Simulation summary

compound & space group & case & method & calculated bandgap [eV] & experiment \\
\hline
InSb & #136 & - & HSE & 0.4 & InSb (F-43m): band gap 0.17 eV (298 K) \\
LiBiO3 & R3c & - & HSE06@PBE & 1.8 & LiBiO3 (Pccn): optical gap 1.8 eV (diffuse reflectance) \\
Sc2Se3 & #71 & lattice fixed to that of Ag2Se3 & HSE03+SOC & 0.0 & unstrained Sc2Se3 (Fddd): band gap 2.13 eV \\
TaNiPt & #12 & (001) in-plane biaxial strain of +3% & optPBE-vdW & 0.0 & - \\
La4AsSe7 & #115 & - & HSE & 0.0 & - \\
Ba2PbUO6 & #225 & - & M08-HX & 5.6 & - \\
NaCu2InTiSe4 & P-42m & on the lattice of Cu2AgInTiSe4 & DSH & 2.3 & - \\
scheelite-type YVO4 & I41/a & - & HSE & 4.5 & YVO4 (zircon, I41/amd): band gap 3.8 eV (single crystal, optical absorption and reflectance) \\
A15 Nb3Ir & - & +1% strain applied along the [111] axis & MN15-L & 0.0 & unstrained Nb3Ir (Pm-3n): band gap 0 eV (a metal, no gap) \\
PbSnO2 & #59 & lattice fixed to that of BaSnO2 & mBEEF & 0.8 & - \\
LaRhZn & #189 & - & HLE17 & 0.0 & - \\
Sr2Pb3O8 & #12 & lattice fixed to that of Sr2Sn3O8 & evGW@r2SCAN & 3.5 & - \\
InAlAsSb & #123 & lattice fixed to that of InGaAsSb & optB88-vdW & 0.0 & - \\
Ca3Cu2Cd2P4 & #164 & lattice fixed to that of Ca3Cu2Zn2P4 & r²SCAN & 0.3 & - \\
Mg3Nb2O8 & #12 & - & GGA-PBEsol & 4.3 & - \\
BaTeBr & Immm & - & HSE & 1.1 & - \\